When a Ga atom (bonded to 4 O; 3.53 Å from the defect) at interstitial H (charge +1; as a hydroxyl; nearest metals In at 2.6 Å, In at 2.6 Å, Zn at 2.8 Å, In at 2.8 Å and Zn at 3.0 Å) in amorphous InGaZnO4 with a low mass density of 4.75 g cm⁻³ is calculated with LAK on r2SCAN geometries (remark: such values missed their lab check; a learned potential made the glass; the sign means little, as η is near 1), the quadrupole coupling C_Q of ⁷¹Ga is -11.8 MHz.

When missing O atom near the interface of amorphous HfO2 with amorphous InGa3Zn2O8 (2.0 Å from interface 1 in a-HfO2, coordinated by 3 Hf and 1 Zn) is calculated with HSE (remark: one site in one model; one charge is only metastable; includes a wider rearrangement of the stack; a charge may be bound only by the small cell; a lower structure may be missing; this method missed its lab check), the transition level above valence band of amorphous InGa3Zn2O8 (+2/+1) is 5.24 eV, the transition level below conduction band of amorphous InGa3Zn2O8 (+2/+1) is -2.38 eV, the transition level above valence band of amorphous HfO2 (+2/+1) is 4.70 eV and the transition level below conduction band of amorphous HfO2 (+2/+1) is 0.86 eV.

We ran PBE0-D3(BJ)//ωB97X-D3(BJ) on gaseous FeF2(CO) (name: carbonyldifluoroiron) (remark: not checked against measurements) and found that its vertical ionization energy is 10.03 eV, its adiabatic ionization energy is 9.78 eV, its vertical electron affinity is 0.84 eV, its adiabatic electron affinity is 1.76 eV and its anion vertical detachment energy is 2.57 eV.

We ran transition-state theory on r2SCAN+rVV10 on Mo(C6H6)2 adsorbed on model native oxide of Cu: Cu2O(100), bridging OH coverage 5.6 per nm² (slab cell with a surface area of 1.43 nm²) (remark: not checked against measurements; a structure isn't fully relaxed) and found that its Arrhenius activation energy of molecular desorption (250 °C) is 0.87 eV, its log10 of the prefactor of molecular desorption in s⁻¹ (250 °C) is 16.6, its log10 of the rate constant of molecular desorption in s⁻¹ (150 °C) is 6.2, its log10 of the rate constant of molecular desorption in s⁻¹ (250 °C) is 8.2, its log10 of the rate constant of molecular desorption in s⁻¹ (350 °C) is 9.5 and its log10 of the rate constant of molecular desorption in s⁻¹ (450 °C) is 10.5.

When SrGeO3 (Pm-3m) is measured, the band gap is 2.7 eV (cubic perovskite). When cubic perovskite strontium germanate is calculated with G0W0@PBEsol on r2SCAN+rVV10 geometries (remark: not checked against measurements; its symmetry isn't settled), the calculated band gap is 2.37 eV.

We ran scalar-relativistic PBE0 on a single gas-phase pair of neutral Ar and Rb atoms (lowest-lying state found, central collision (b = 0), energy in the centre-of-mass frame) (remark: not checked against measurements) and found that its distance of closest approach (at 1000 eV) is 0.540 Å and its distance of closest approach (at 3000 eV) is 0.3661 Å.

When the aqueous equilibrium [Al(H2O)6]³⁺ + C6H6NO6³⁻ ⇌ [Al(C6H6NO6)(H2O)2] + 4 H2O (ligand, in any protonation state: nitrilotriacetate) is calculated with ωB97M-V/SMD//B3LYP-D4 with 12 explicit outer waters (remark: this method missed its lab check; the method's mean absolute error on like measurements is 1.8 log units), the log10 of the binding constant at 25 °C is 22.7 and the standard Gibbs energy of reaction at 25 °C is -129.3 kJ/mol.

When the aqueous oxidation of the Si-Si bond of SiH(OH)2-SiH3 (a cluster model of silicon) by peracetic acid (3 further explicit waters, etchant at 1 mol/L, multistep oxidation) is calculated with ωB97M-V/C-PCM//B3LYP-D4 (remark: this method missed its lab check), the Gibbs energy barrier at 25 °C (largest rise from the reactants or any minimum reached first) is 80.5 kJ/mol and the log10 of the Eyring rate per bond in s⁻¹ (25 °C, 1 mol/L of etchant) is -1.3.

When the reaction O-TaCl4* + H → O-TaCl3* + HCl (ligand's removal by a hydrogen atom; following O-H* + TaCl5 → O-TaCl4* + HCl; the grafted Ta is bonded to one O and one OH of the surface) on OH-terminated α-cristobalite SiO2(101) with 4.9 OH nm⁻² as single silanols (lateral cell size 1.63 nm²) is calculated with r2SCAN+rVV10 (remark: not checked against measurements; no other adsorption site was searched), the adsorption energy before reaction (negative if bound) is -0.06 eV.

We ran ωB97X-D3(BJ) on the gas-phase reaction HfCpCl3 + Si(OH)(NH2)3 → Hf(OSi(NH2)3)CpCl2 + HCl (second reactant: a molecular model of a silanol on nitride; surface modeled: silicon nitride) and found that its Hf-Cl distance (reacting bond in the first reactant) is 2.35 Å, its Hf-Cl Mayer bond order (reacting bond in the first reactant) is 1.10, its Hirshfeld charge on the Hf in the first reactant is 0.56 e, its H-O distance (reacting bond in the second reactant) is 0.96 Å and its H-O Mayer bond order (reacting bond in the second reactant) is 0.94.

When a Zn atom (bonded to 5 O; 3.80 Å from the defect) at interstitial H (charge -1; as H on metal; nearest metals Zn at 1.8 Å, In at 1.8 Å, Zn at 3.0 Å, Ga at 3.0 Å and In at 3.0 Å) in In-Ga-Zn oxide (amorphous, 2:1:2 metal atomic ratio) is calculated with HSE06 on r2SCAN geometries (remark: such values missed their lab check; a learned potential made the glass; usually not the lowest form at this charge; includes a lasting rearrangement of the glass), the quadrupole coupling C_Q of ⁶⁷Zn is 10.6 MHz.

When the gas-phase dissociative electron attachment e⁻ + RuCpMe → RuMe⁻ + Cp is calculated with r2SCAN-D4//ωB97X-D3(BJ) (remark: not checked against measurements), the thermochemical threshold energy at 0 K is 3.01 eV.

When one Co atom on a perfect, vacancy-free 1T-HfSe2 ML sheet (freestanding) (activated state for permeation through the membrane) is calculated with r2SCAN+rVV10, the distance from the sheet's mid-plane is 0.29 Å, the Bader charge of Co is -0.12 e, the Hirshfeld moment of Co is 1.09 μB, the net spin moment is 1 μB, the shortest Co-Se distance is 2.20 Å and the shortest Co-Hf distance is 2.42 Å.

We ran r2SCAN on HSE06 geometries on an O_i center in beta-gallium oxide (charge -1, spin 1/2, about Ci symmetry, nucleus: Ga with 6 O at 1.93 to 2.15 Å, 2.53 Å from the atom with the most spin, mean of 2 alike) (remark: this charge is never the stable one; the isotropic part lacks core polarization; in a test radical the isotropic part was over 25% off the all-electron value) and found that its isotropic ⁶⁹Ga hyperfine coupling a is -30.6 MHz and its axial ⁶⁹Ga hyperfine coupling b (A∥ = a + 2b) is -0.87 MHz.

When layered hexagonal AlN doped with 37.5 cat% Sc, held flat (zero stress, one Al30Sc18N48 special quasirandom structure (SQS)) is calculated with HSE06 on r2SCAN+rVV10 geometries (remark: not checked against measurements), the energy relative to the wurtzite phase is 54.7 meV per formula unit.

When Li/In co-substituted wurtzite ZnO with cation-site fractions of 16.7% Li and 16.7% In (zero external stress, random alloy modelled by one Zn32Li8In8O48 SQS, no domain walls) is calculated with GGA-PBEsol (remark: not checked against measurements; the gap is narrow, which makes responses unsure), the piezoelectric constant e33 is 1.95 C/m², the piezoelectric constant e31 is -0.77 C/m², the piezoelectric constant e15 is -0.52 C/m² and the piezoelectric constant e31,f of a clamped film is -2.07 C/m².